{"formula": "Bi₂O₃", "sg": "Pnma", "xc": "hybrid DFT (HSE06)", "calculated minimum direct energy gap [eV]": 2.95, "lab value": "Bi2O3 (β, tetragonal, P-421c): band gap 2.58 eV"}
{"formula": "alpha-CF₄", "sg": "C2/c", "xc": "hybrid DFT (HSE06)", "calculated minimum direct energy gap [eV]": 11.86}
{"formula": "SnSe₇", "sg": "P-1", "xc": "r²SCAN+rVV10", "calculated minimum direct energy gap [eV]": 0.61}
{"formula": "AuGeNbO₅", "sg": "P3", "xc": "DFT (r2SCAN)", "calculated minimum direct energy gap [eV]": 0.19}
{"formula": "MgSe", "sg": "P4₂/mmc", "xc": "DFT (r2SCAN)", "calculated minimum direct energy gap [eV]": 2.28, "lab value": "MgSe (zincblende, F-43m): band gap 4.0 eV"}
{"formula": "WRuO₄", "sg": "P-42₁m", "xc": "r²SCAN+rVV10", "calculated minimum direct energy gap [eV]": 0.35}
{"formula": "Ga₂ZnSiN₄", "sg": "Pc", "xc": "DFT (r2SCAN)", "calculated minimum direct energy gap [eV]": 2.82}
{"formula": "GaZnCuS₃", "sg": "P2₁", "xc": "hybrid DFT (HSE06)", "calculated minimum direct energy gap [eV]": 2.48, "calculated SOC-corrected band gap [eV]": 2.47}
{"formula": "AlCoNa₂O₄", "sg": "Imma", "xc": "hybrid DFT (HSE06)", "calculated minimum direct energy gap [eV]": 4.19}
{"formula": "TaPmBr₈", "sg": "P-1", "xc": "r²SCAN+rVV10", "remark": "4f levels left out", "calculated minimum direct energy gap [eV]": 2.00}
{"formula": "MgBe3O4", "sg": "Pca21", "xc": "hybrid DFT (HSE06)", "calculated minimum direct energy gap [eV]": 6.77, "density [g/cm^3]": 3.11, "signed distance to the hull of all other phases (positive above) [meV per atom]": 51}
{"formula": "infinite-layer CuSrO₂", "xc": "hybrid DFT (HSE06)", "calculated minimum direct energy gap [eV]": 2.74, "density [g/cm^3]": 5.75, "signed distance to the hull of all other phases (positive above) [meV per atom]": 27, "lab value": "CuSrO2 (Cmcm): band gap 1.42 eV (single crystal, 300 K, polarized absorption), density 5.32 g/cm³ (single crystal, X-ray density)"}